Computed values

Crystal  Symmetry  System  Theory  Result  experiment
MgZn5S3Se3  Cm  P substituting for S (next to 2 Mg and 2 Zn), 11.1% P  TASK  calculated largest gap near E_F 2.973 eV; calculated HOMO-LUMO energy gap ΔE_HL 0.000 eV  -
Na2Al2SSe3  C2  -  HSE06  calculated largest gap near E_F 3.915 eV; calculated HOMO-LUMO energy gap ΔE_HL 3.915 eV  -
AgBO2  C2/m  neutral Ag interstitial, 32-atom cell  r²SCAN+D4  calculated largest gap near E_F 1.303 eV; calculated HOMO-LUMO energy gap ΔE_HL 0.000 eV  -
Mg2SiO4  P-3m1  -  HISS  calculated largest gap near E_F 7.821 eV; calculated HOMO-LUMO energy gap ΔE_HL 7.821 eV  Mg2SiO4 (forsterite, Pnma): band gap = 8.7 eV (300 K, normal-incidence specular reflectance)
rubidium barium rhodium fluoride (RbBaRhF₆)  F4̄3m, #216  Cl replacing F (Cl_F), x_Cl = 16.7%  HSE06  calculated largest gap near E_F 4.093 eV; calculated HOMO-LUMO energy gap ΔE_HL 4.093 eV  -
Cs2CuAuCl6  I4/mmm  -  r²SCAN+D3(BJ)  calculated largest gap near E_F 2.044 eV; calculated HOMO-LUMO energy gap ΔE_HL 0.404 eV  -
MnWO4  P2/c  -  HSEsol  calculated largest gap near E_F 2.563 eV; calculated HOMO-LUMO energy gap ΔE_HL 2.563 eV; largest on-site spin moment 4.547 μ_B  ordered moment = 4.5 μB (wolframite, monoclinic P2/c, for Mn, 9 K, neutron diffraction)
indium gallium phosphide (In₄GaP₅)  I4̄, #82  Al replacing In (Al_In), x_Al = 25%  OFR2  calculated largest gap near E_F 1.374 eV; calculated HOMO-LUMO energy gap ΔE_HL 1.374 eV  undoped Ga0.2In0.8P (alloy, F-43m): band gap = 1.54 eV (single crystal, 300 K, direct, absorption)
Al₅InN₅P  Cm, #8  neutral N vacancy (V_N) (site 4 of 5), 36-atom simulation cell  HSE06  calculated largest gap near E_F 0.887 eV; calculated HOMO-LUMO energy gap ΔE_HL 0.000 eV  -
AlSBr  C2/m  -  HSE06+D3(BJ)  calculated largest gap near E_F 4.308 eV; calculated HOMO-LUMO energy gap ΔE_HL 4.308 eV  -
chalcopyrite AgInS2  I-42d  As substituting for In, 1 in 10  DD-RSH-CAM  calculated largest gap near E_F 1.604 eV; calculated HOMO-LUMO energy gap ΔE_HL 1.604 eV  undoped AgInS2 (chalcopyrite, I-42d): band gap = 1.9 eV
lithium silver bismuth chloride (LiAg₂BiCl₆)  R3, #146  neutral Bi-on-Ag antisite defect (Bi_Ag) (site 2 of 2), 30-atom simulation cell  DD-r²SCANH  calculated largest gap near E_F 3.772 eV; calculated HOMO-LUMO energy gap ΔE_HL 3.772 eV  -